First-principles data

We ran GGA-PBEsol on Mn3NPt (R-3m) (+3% equibiaxial strain in (10-10)) and found that its atomic volume is 11.3 Å^3/atom. Experimentally, unstrained Mn3NPt (Pm-3m) has a volume of 12.53 Å³/atom (diffraction).
We ran DFT-LDA on CoAl2B6 (R-3m) (remark: not the ground state) and found that its net magnetic moment μ is 0.16 Bohr magnetons per atom.
When CNNbZr (P4mm) (uniaxially strained by +1.5% along [001]) is calculated with GGA-PBE, the avg. transverse strain ε_T is -0.237 %.
When hexagonal chromium disilicide is calculated with r2SCAN meta-GGA, the K_0 is 220 GPa. When it is measured, the bulk modulus is 172 GPa (single crystal).
We ran revPBE on ordered CdS0.5Se0.5 (R-3m) (remark: doubtful) and found that its density of electronic states g(E) within roughly 0.2 eV on either side of the Fermi level is 0.090 states/eV per atom.
When Br6PbSn (R3) is calculated with PBE+D3, the calculated E_g (direct) is 1.446 eV.
When cubic niobium(IV) carbide (biaxially strained by -4.5% in the (111) plane, cell otherwise fixed) is calculated with GGA-PBEsol, the wavenumber of the lowest-lying optical phonon at the Brillouin zone centre (negative if imaginary) is 638.5 cm⁻¹.
We ran GGA-PBE on Co6FeNi7 (P4/mmm) and found that its crystal density is 8.725 g/cc, its mean nearest-neighbor separation is 2.447 Å, its lattice parameter a is 2.964 Å, its cell length c is 17.77 Å and its average distance from the Co site to its first coordination shell is 2.524 Å.
We ran GGA-PBE on CdCuF3 (P2/m) and found that its ⟨d⟩ from the Cd site to its 6 NNs is 2.272 Å.
We ran GGA-PBEsol on TiWAl4 (Amm2) (-1% uniaxial strain along [001]) and found that its lattice parameter a is 4.044 Å, its unit cell dimension b is 3.827 Å, its cell length c is 11.74 Å, its crystal density is 6.209 g/cc, its mean nearest-neighbor separation is 2.665 Å and its shortest Ti–neighbor distance in the first coordination shell is 2.693 Å.
We ran GGA-PBE on Ru (Fm-3m) and found that its atomic volume is 13.8 Å^3/atom. Experimentally, Ru (P63/mmc) has a volume of 13.55 Å³/atom (diffraction).
We ran DFT-LDA on ordered Sn0.5Ge0.5S (P4/mmm) (remark: without LO-TO splitting) and found that its highest phonon wavenumber at q = 0 (without LO–TO splitting) is 177 cm⁻¹.